SnSb2Se2Te2 [R3m] by rVV10 -> bulk modulus 36 GPa
CoCu4 [C2/m] by PET-OMat-S (machine-learned potential) -> bulk modulus 153 GPa
Hg3ZnSeSTe2 [Cm] by Stillinger-Weber (force field) -> bulk modulus 54 GPa
rock-salt NbC by PET-MAD-S 1.6 (machine-learned potential) -> bulk modulus 215 GPa [observed: bulk modulus = 307 GPa (initial value from lattice parameter compression, shock-based marker pressure scale, high-pressure X-ray diffraction)]
vacancy-ordered double perovskite Cs2PtI6 by BLYP -> bulk modulus 11 GPa
In3Al2As2Sb3 [Imm2] by PBE -> bulk modulus 46 GPa
Y2ScAlO6 [R-3] by MACE-MPA-0 (machine-learned potential) -> bulk modulus 143 GPa
rock-salt TaC [Fm-3m] by MACE-MPA-0 (machine-learned potential) -> bulk modulus 385 GPa [observed: bulk modulus = 344 GPa (room-temperature experiment of Brown et al. 1966)]
Sc2InAlGaN5 [Cm] by PET-OMAD-S+D3(BJ) (machine-learned potential) -> bulk modulus 204 GPa
Y3GaO6 [R3] by SevenNet-0 (machine-learned potential) -> bulk modulus 141 GPa
Al3AsSb2 [Imm2] by PET-OMat-S (machine-learned potential) -> bulk modulus 54 GPa
FeCoNi [I4mm] by PBE -> bulk modulus 184 GPa [observed: FeCoNi (alloy, Fm-3m): bulk modulus = 177 GPa (from single-crystal sound velocities)]
Te5Se [C2] by MACE-MPA-0+D3(BJ) (machine-learned potential) (remark: doubtful) -> bulk modulus 47 GPa
AlGaTeSe [P3m1] by PBE+D4 -> bulk modulus 33 GPa
Ga4Al4N4AsP3 [R3m] by MACE-MPA-0 (machine-learned potential) -> bulk modulus 89 GPa
body-centered cubic Ta by MACE-MPA-0 (machine-learned potential) -> bulk modulus 203 GPa [observed: bulk modulus = 200 GPa (bcc)]